Simulation summary

According to DFT (r2SCAN), Al1 Pb3 Zr5 (P6₃/mcm) has a V/N of 22.3 Å3/atom.
At the DFT (r2SCAN) level, CsGd(SO4)2 (P-3) shows a V/N of 18.1 Å3/atom.
According to DFT (r2SCAN), Ti5Ta2Nb (Fmm2) has a V/N of 17.5 Å3/atom.
At the DFT (r2SCAN) level, Ag6 Al9 La2 (P6/mmm) shows a V/N of 20.7 Å3/atom.
At the DFT (r2SCAN) level, N2 P1 Sn1 Ti4 (P6̄m2) shows a V/N of 13.2 Å3/atom.
As measured, C6H7NS (Pc) has a volume of 10.44 Å³/atom (203 K, diffraction). At the r2SCAN+rVV10 level, C6H7NS (Pc) shows a V/N of 9.9 Å3/atom.
Experimentally, CHN5O2 (P21) has a volume of 11.18 Å³/atom (123 K, diffraction). At the r2SCAN+rVV10 level, CHN₅O₂ (P2₁) shows a V/N of 10.6 Å3/atom.
According to DFT (r2SCAN), B2 Ca3 Pt6 Si1 (R3̄m) has a V/N of 16.1 Å3/atom.
According to DFT (r2SCAN), In2 Rh3 Y1 (P3̄m1) has a V/N of 17.5 Å3/atom.
According to r2SCAN+rVV10, ordered Tl₂Te₀.₅S₀.₅ (C2/c) has a V/N of 31.1 Å3/atom.
In the lab, C6H10Cl2N2 (C2/c) shows a volume of 10.42 Å³/atom (100 K, diffraction). According to r2SCAN+rVV10, C₆H₁₀Cl₂N₂ (C2/c) has a V/N of 10.1 Å3/atom.
At the DFT (r2SCAN) level, Al4 Ni15 V1 (P4/mmm) shows a V/N of 10.9 Å3/atom.
According to DFT (r2SCAN), Eu1 Lu2 O4 (Pnma) has a V/N of 13.8 Å3/atom.
According to r2SCAN+U, Fr3CoF6 (P-1) has a V/N of 22.0 Å3/atom.
At the DFT (r2SCAN) level, Ti2V4Si3C3 (C2/c) shows a V/N of 11.7 Å3/atom.
According to r2SCAN+U, CrTiV2O6 (R3) has a V/N of 10.2 Å3/atom.
At the r2SCAN+rVV10 level, I8 Pa1 Zn2 (C2/m) shows a V/N of 48.3 Å3/atom.
According to r2SCAN+rVV10, Bi1 H1 Sr2 (P4/nmm) has a V/N of 27.8 Å3/atom.
At the r2SCAN+rVV10 level, Ba1 La2 O2 (I4/mmm) shows a V/N of 33.4 Å3/atom.
At the DFT (r2SCAN) level, NiGe14Si17 (Pm) shows a V/N of 20.9 Å3/atom.
At the DFT (r2SCAN) level, Rh2 Sn1 Y1 (I4/mmm) shows a V/N of 18.0 Å3/atom.
At the DFT (r2SCAN) level, Ag1 Sn1 Tm1 (P6₃mc) shows a V/N of 23.0 Å3/atom.
At the r2SCAN+rVV10 level, Br4 K1 Li1 Sr1 (P2₁/m) shows a V/N of 30.5 Å3/atom.
According to DFT (r2SCAN), Ba1 N1 O11 P3 (P2₁/c) has a V/N of 16.3 Å3/atom.